RbGeBr3 (Pna21): theory against experiment

Volume: calculated: r2SCAN+rVV10 33.87 Å³/atom; r²SCAN 35.77 Å³/atom | lab: 34.80 Å³/atom (diffraction)